Simulation summary

CeCu2P2 (No. 139) | PET-OMat-S (machine-learned potential) | cell volume per atom: 16.0 Å^3/atom
ordered Rh5Sn0.5Ge2.5 (No. 6), +1.5% equibiaxial strain in (001) | PET-OMat-S (machine-learned potential) | cell volume per atom: 15.0 Å^3/atom
Tl2YBiS4 (No. 10), ordered, space group P2/m, 46% unlike pairs | DFT (PBEsol) | cell volume per atom: 25.7 Å^3/atom
Al8PAs5Sb2 (R3m), -0.5% biaxial strain in the (11-20) plane | hybrid DFT (HSE06) | cell volume per atom: 23.9 Å^3/atom
Ru2Ni3Ag3 (No. 25) | SevenNet-l3i5 (machine-learned potential) | cell volume per atom: 14.4 Å^3/atom
Au4NiGa (Cmmm) | MACE-MPA-0 (machine-learned potential) | cell volume per atom: 16.4 Å^3/atom
Zr4AlIn (Pm) | DFT (r2SCAN) | cell volume per atom: 21.5 Å^3/atom
zinc-blende Si0.5Ge0.5, -1% strain applied along the [001] axis | Tersoff (force field) | cell volume per atom: 21.2 Å^3/atom
Hf6NiBi2 (No. 189) | hybrid DFT (HSE06) | cell volume per atom: 21.4 Å^3/atom
Sr3Ni (P6322) | DFT (r2SCAN) | cell volume per atom: 41.1 Å^3/atom
Cs2TaBr4I2 (No. 139) | SevenNet-l3i5 (machine-learned potential) | cell volume per atom: 41.3 Å^3/atom
TiNiSi3 (No. 65) | r²SCAN+rVV10 | cell volume per atom: 14.1 Å^3/atom
CaSn2S3 (No. 164), under an applied pressure of 3 GPa | PBEsol+D3(BJ) | cell volume per atom: 21.9 Å^3/atom
HfSnPt2S8 (No. 12) | PET-OMat-S (machine-learned potential) | cell volume per atom: 22.2 Å^3/atom
Cd2Cu5S7 (No. 160) | DFT (r2SCAN) | cell volume per atom: 19.3 Å^3/atom
CBr3F3Ge (No. 12), under an applied pressure of 2 GPa | PET-OMat-S+D3(BJ) (machine-learned potential) | cell volume per atom: 21.1 Å^3/atom
Ba3ZrTi2O9 (No. 38) | DFT (PBEsol) | cell volume per atom: 13.2 Å^3/atom
ordered Zr0.75Ti0.25S2 (No. 166), under an applied pressure of 3 GPa | HSE06+D3 | cell volume per atom: 20.8 Å^3/atom
Sr5Te4Se (C2/m) | hybrid DFT (HSE06) | cell volume per atom: 36.2 Å^3/atom
CoPt3Ni2Si3 (No. 44), +0.5% strain applied along the [001] axis | PET-OMat-S (machine-learned potential) | cell volume per atom: 13.6 Å^3/atom
Pt5Cu (P4/mmm) | DFT (PBEsol) | cell volume per atom: 14.4 Å^3/atom
zinc(II) oxide (No. 221) | DFT (r2SCAN) | cell volume per atom: 9.3 Å^3/atom [measured: ZnO (P63mc): volume 11.90 Å³/atom (293 K, diffraction)]
Ti2W5 (No. 12) | EAM (force field) | cell volume per atom: 16.3 Å^3/atom
ordered Ga0.25In0.5Al0.25N (No. 123) | DFT (r2SCAN) | cell volume per atom: 11.0 Å^3/atom